Computed values

Crystal & Space group & System & Functional & Remark & Result & experiment \\
\hline
KTlTeSe4 & Cm & +2.4% biaxial strain in the (001) plane, other dimensions held & PBEsol & doubtful & static dielectric constant 34.3 & - \\
BaMg4Ge3 & P4/mmm & - & PET-OMAD-S (machine-learned potential) & - & shear modulus (Hill average) 34.35 GPa; Young's modulus (Hill average) 82.60 GPa; elastic constant C11 93.82 GPa; elastic constant C12 18.35 GPa; elastic constant C13 28.02 GPa; elastic constant C33 80.09 GPa & - \\
RbHS & Cmcm & - & PBEsol & - & static dielectric constant 6.4 & - \\
KNaLiSb & R3m & on the lattice of KNaLiAs & PBEsol+D3(BJ) & - & computed band gap 0.00 eV & - \\
MgHf$_2$Pd$_3$ & P4/mmm & - & PBEsol & - & formation energy -0.66 eV/atom & - \\
HfZrTiN$_3$ & P$\bar{3}$m1 & - & HSE06 & - & formation energy -1.78 eV/atom & - \\
AuCuInGaTe$_2$Se$_2$ & P1 & - & PBEsol & - & bulk modulus 58 GPa & - \\
Mg3AlB8 & P6/mmm & - & PBEsol & - & bulk modulus 163 GPa & - \\
Na2InYI6 & R3 & - & TASK & doubtful & hole mass (harmonic mean over directions) 2.630 m_e & - \\
ordered Sn$_{0.125}$Ge$_{0.75}$Si$_{0.125}$ & P3m1 & - & GFN1-xTB (tight binding) & - & computed band gap 0.00 eV & - \\
silicon carbide & Imm2 & - & PBEsol & - & volume 10.8 Å³/atom & SiC (27-layer polytype, R3m): volume 10.34 Å³/atom (diffraction) \\
Cs2TiSe3 & Cmcm & - & AM05 & - & formation energy -1.42 eV/atom & - \\
VMoN & P4/nmm & - & r2SCAN+SOC & - & volume 11.0 Å³/atom & - \\
Ba2PdPtTe2 & Pc & - & HSE06 & - & hole mass (harmonic mean over directions) 0.208 m_e; energy of mixing from BaPdTe and BaPtTe in the I41md structure 0.690 meV/atom & - \\
ZnAl2SeTe3 & P1 & - & r2SCAN & - & mean electron effective mass 0.23 m_e & - \\
Ag2CO3 & P21/m & at 12 GPa & r2SCAN & - & longest distance from O to its first shell of neighbours 1.298 Å; change in volume -13.44 % & - \\